[r²SCAN] LaCoAl5 (P4/mmm), at 1.5 GPa: volume = 18.1 Å³/atom
[LDA] Ti3S2Se4 (P3m1): density of electronic states g(E) within roughly 0.2 eV on either side of the Fermi level = 0.304 states/eV per atom
[PBEsol] HgAg2SiTe4 (No. 121): C44 = 21.20 GPa, Poisson's ratio (Voigt–Reuss–Hill average) = 0.363, v_L (polycrystal) = 3.234 km/s, shear sound speed (polycrystalline) = 1.499 km/s, Debye temperature derived from elastic moduli = 160.7 K
[r²SCAN] Sn3Cd5Se8 (No. 166), -3% biaxial strain in the (0001) plane (remark: without LO-TO splitting): highest Γ-point phonon frequency = 161 cm^-1
[PBEsol] AgScSeTe (No. 166) (remark: doubtful): mean high-frequency relative permittivity = 13.84, orientationally averaged refractive index in the long-wavelength limit = 3.721
[PBE0+SOC] β′-MoO3 (P21/c), +6.75% shear strain between [010] and [001]: computed minimum direct energy gap = 3.641 eV [measured: MoO3 (orthorhombic alpha-MoO3, Pnma): smallest direct gap = 3.2 eV (nanostructure, diffuse reflectance spectroscopy)]
[PBEsol] PbZr3 (No. 194) (remark: doubtful: the cell is unstable against strain in DFT): C11 = 24.46 GPa, C12 = 218.7 GPa, C13 = 70.54 GPa, C33 = 185.3 GPa, C44 = 23.61 GPa
[WC] CoCu2In2 (P3m1): magnetic moment per atom = 0.15 Bohr magnetons per atom
[mBEEF] TaNbPd4 (C2/m): volume = 15.3 Å³/atom
[PET-OMat-S (machine-learned potential)] BeMg2Zn2Te5 (R3m): volume = 30.1 Å³/atom
[r²SCAN] Ag2CdZr (No. 119): in-plane ρ_0 × λ (⊥ c) = 18.02 10⁻¹⁶ Ω m², ρ_0λ along c = 17.72 10⁻¹⁶ Ω m²
[r²SCAN] GaRh2Mg (No. 225) (remark: without LO-TO splitting): highest Γ-point phonon frequency = 327 cm^-1
[PET-OMAD-S (machine-learned potential)] wurtzite InP (P63mc), -1.5% biaxial strain in the (10-10) plane: volume = 25.0 Å³/atom [measured: unstrained InP (F-43m): volume = 25.27 Å³/atom (diffraction)]
[SG4] Cs2SeF2Cl4 (No. 139): mean high-frequency relative permittivity = 2.959, orientationally averaged refractive index in the long-wavelength limit = 1.720, birefringence (n_e − n_o) = -0.203
[r²SCAN] Ni4Sc2BCSi2 (No. 38): heat of formation = -0.56 eV per atom
[PBEsol+DMFT] NiB (No. 11): computed electronic band gap = 0.00 eV [measured: NiB (Cmcm): band gap = 0 eV (metallic, no gap)]
[HSE06] Ag3CuCl4 (I-42m) (remark: without LO-TO splitting): highest Γ-point phonon frequency = 214 cm^-1
[PBEsol] La2SrTe2F4 (No. 139) (remark: doubtful): mean high-frequency relative permittivity = 6.749, orientationally averaged refractive index in the long-wavelength limit = 2.598
[SevenNet-l3i5 (machine-learned potential)] Zn2LaBaGe2 (No. 164): volume = 25.7 Å³/atom
[MS0] trigonal Ti2C (No. 166): density of electronic states g(E) within roughly 0.2 eV on either side of the Fermi level = 0.657 states/eV per atom, average electron speed at the Fermi level = 2.997 10⁵ m/s
[HSE06] Pt2HfGe2 (I4/mmm): density of electronic states g(E) within roughly 0.2 eV on either side of the Fermi level = 0.330 states/eV per atom
[HSE06] Zn3CaMgSe5 (No. 44): computed minimum direct energy gap = 2.627 eV, orientationally averaged effective hole mass (harmonic average) = 0.830 m0
[PBEsol] SnInCu10 (No. 12), -0.8% biaxial strain in the (010) plane (remark: without LO-TO splitting): highest Γ-point phonon frequency = 245 cm^-1
[SevenNet-0 (machine-learned potential)] AlZr4 (No. 87): incompressibility = 98 GPa